At the PBEsol level, MnCoNi6 [P4/mmm] (-1% axial strain in the [110] direction) shows a density of states within about 0.2 eV of the Fermi level of 1.175 states/eV per atom, a spin polarisation near the Fermi level of -60.41 %, a largest spin moment on one atom of 3.206 μB, an energy relative to the unstrained cell of 1.001 meV/atom and a uniaxial stress, positive in tension of -2.998 GPa.

At the SCAN level, WZrSSe3 [P3m1] (remark: doubtful: it includes the strain energy of another functional's geometry) shows an energy of formation of -0.92 eV per atom.

At the MACE-MPA-0 (machine-learned potential) level, Hf2Ti2C3N [R3m] (under 6 GPa pressure) shows a volume of 11.0 Å³ per atom.

According to PBEsol, Ga2Al3Sb5 [Imm2] (-1.5% biaxial strain in the (100) plane) has a mean electron mass of 0.15 electron masses.

At the PBE+D3(BJ) level, GaAlSb2 [R3m] shows a volume of 29.2 Å³ per atom.

According to PET-MAD-S 1.6 (machine-learned potential), HfZr6CN6 [Cm] has a volume of 12.2 Å³ per atom.

At the RPBE level, a 2D form of gallium(II) sulfide (GaS) (uniaxial strain ε_yy = +0.5%, y in-plane and ⊥ shortest lattice vector) shows an ionization potential of 6.02 eV.

According to PET-OMat-S (machine-learned potential), cubic boron phosphide (+1.5% axial strain in the [111] direction) (remark: without LO-TO splitting) has a top optical phonon of 796 cm⁻¹. In experiments on unstrained BP (zinc blende, F-43m), the highest zone-centre phonon is 794 cm⁻¹ (300 K, Raman scattering).